| Compound | Space group | System | Method | Remark | Calculated Eg [eV] | experimental value |
|---|---|---|---|---|---|---|
| CoPt₃Si₈ | No. 47 | - | r2SCAN+rVV10 | - | 0.00 | - |
| HfMoS₂Te₂ | No. 156 | - | GGA-PBEsol | - | 0.00 | - |
| Si₂CO₂ | No. 119 | - | PBE+D3(BJ) | - | 2.69 | - |
| indium niobate | No. 13 | sheared by +1.8% between the [001] and [010] axes | HSE06@PBE | - | 4.93 | - |
| PdCu5 | C2/m | -0.8% biaxial strain in the (010) plane | GGA-PBE | - | 0.00 | - |
| Cs2SnBr3I3 | R3m | +2% biaxial strain in the (11-20) plane, other dimensions held | HSE06@PBE | - | 1.49 | unstrained Cs2SnBr3I3 (cubic, Fm-3m): band gap = 1.43 eV |
| Rb₅SeCl₃ | No. 189 | in the K₅SeCl₃ lattice | HSE06@PBE | - | 1.65 | - |
| SrCa₂F₆ | No. 164 | - | revPBE+D3(BJ) | - | 7.15 | - |
| dicobalt phosphide | No. 225 | - | optB86b-vdW | - | 0.00 | - |
| ordered Sc₀.₅Ga₀.₅N | No. 164 | in the ScInN₂ lattice | r²SCAN | - | 0.82 | - |
| Ge8SSe4Te3 | Pm | - | HSE06@PBE | - | 0.85 | - |
| MgY₄ScFe₂ | No. 166 | - | optB88-vdW | - | 0.00 | - |
| ordered TaPtS₀.₅Se₃.₅ | No. 6 | (001) biaxial strain, ε = +0.75% | optB88-vdW | - | 0.00 | - |
| rock salt scandium mononitride | - | (001) biaxial strain, ε = +4.5% | PW91 | - | 0.00 | unstrained ScN (Fm-3m): band gap = 0.9 eV |
| BaTiO3 | Amm2 | -4.5% biaxial strain in the (010) plane | HSEsol | - | 3.64 | unstrained BaTiO3 (P4mm): band gap = 3.15 eV |
| ordered InP₀.₅As₀.₅ | No. 115 | - | PBE+D3(BJ) | doubtful: the gap is so narrow that the bands may be crossed or inverted | 0.03 | - |
| CdCl2-type nickel(II) chloride | No. 166 | +2% (0001) biaxial strain, out-of-plane dimension fixed | HSE | - | 4.12 | unstrained NiCl2 (R-3m): band gap = 4.7 eV (single crystal, 100 K, photoconductivity) |
| tantala | No. 139 | - | GGA-PBE | - | 1.60 | Ta2O5 (phase not stated): band gap = 4.0 eV |
| ZrCr2MoN4 | P-3m1 | P3m1 order with 25% unlike pairs | GGA-PBEsol | - | 0.00 | - |
| Ta₃Nb₃As₂P₄ | No. 8 | - | PW91 | - | 0.00 | - |
| Bi₄Sb₂Se₉ | - | two-dimensional crystal | HSE | - | 1.06 | - |
| Pb₂HfNbO₆ | No. 123 | ordered, space group P4/mmm, 33% unlike pairs | GGA-PBEsol | - | 0.00 | - |
| ordered AlSb₀.₇₅P₀.₂₅ | No. 215 | ε = +3% along [111], all other strain components zero | GGA-PBEsol | - | 0.63 | - |
| GeSi11 | Cm | - | GW (G0W0@PBEsol) | - | 0.81 | - |